Calculated properties

compound; symmetry; theory; volume [Å³ per atom]; expt.
tetragonal tungsten silicide; I4/mmm; PW91; 14; volume = 13.48 Å³/atom (diffraction)